| formula | space group | system | functional | result | lab value |
|---|---|---|---|---|---|
| CrSi$_{2}$ | Fddd | +2% (001) biaxial strain | rev-vdW-DF2 | atomic volume 12.1 Å3/atom | unstrained CrSi2 (P6422): volume 12.02 Å³/atom (diffraction) |
| Rb$_{2}$TlInO$_{4}$ | P2/m | +2% (010) biaxial strain | TM | elastic strain energy 5.645 meV per atom; mean in-plane normal stress in the tension-positive convention 2.910 GPa | - |